compound	space group	case	method	remark	average volume per atom [Å³ per atom]	experiment
W16AgAu	C2/m	-	EAM (force field)	-	16.2	-
hexagonal Ni7Pt	#187	(0001)-plane biaxial strain: -1.2%	r²SCAN	-	11.1	-
Cd3Zn3S4Se2	C2/m	-	HSE06	-	19.7	-
monoclinic Sn2CoCu3Ag2	#6	under an applied pressure of 8 GPa	PBEsol	-	14.2	-
C9H5N	P-1	at 0.5 GPa	r2SCAN+rVV10	-	10.3	C9H5N (P-1) at ambient pressure: volume 11.57 Å³/atom (173 K, diffraction)
MoF6	P-31m	at 0.5 GPa	rev-vdW-DF2	-	14.2	MoF6 (Pnma) at ambient pressure: volume 14.16 Å³/atom (diffraction)
rhombohedral InScY2O6	#148	-	PBEsol	-	13.4	-
monoclinic NbTlOBr4	#5	(010)-plane biaxial strain: -0.8%	r2SCAN+rVV10	-	26.7	-
2H-CrCuO2	-	(0001)-plane biaxial strain: -0.75%	MACE-MPA-0 (machine-learned potential)	-	11.4	unstrained CrCuO2 (P63/mmc): volume 10.92 Å³/atom (diffraction)
rhombohedral Sb2S3	#167	-	PBEsol	doubtful: it relaxed to a cell whose proportions differ from the given one's by over 8%	26.0	Sb2S3 (Pnma): volume 24.22 Å³/atom (128 K, diffraction)
orthorhombic Ti2Sr2O5	#47	-	PBEsol	-	13.1	-
monoclinic Al6CuRu2	#12	under an applied pressure of 5 GPa	r²SCAN	-	13.4	-
trigonal ZrHgF6	#163	-	SevenNet-l3i5 (machine-learned potential)	-	18.1	-
PdGe2	Cmce	+1.5% uniaxial strain along [001]	CHGNet 0.3.0 (machine-learned potential)	-	17.7	-
monoclinic C14H8Se2	#14	-	PET-OMAD-S+D3(BJ) (machine-learned potential)	-	10.9	volume 12.07 Å³/atom (298 K, diffraction)
tetragonal Ag2Au5Fe	#139	-	LDA	-	15.8	-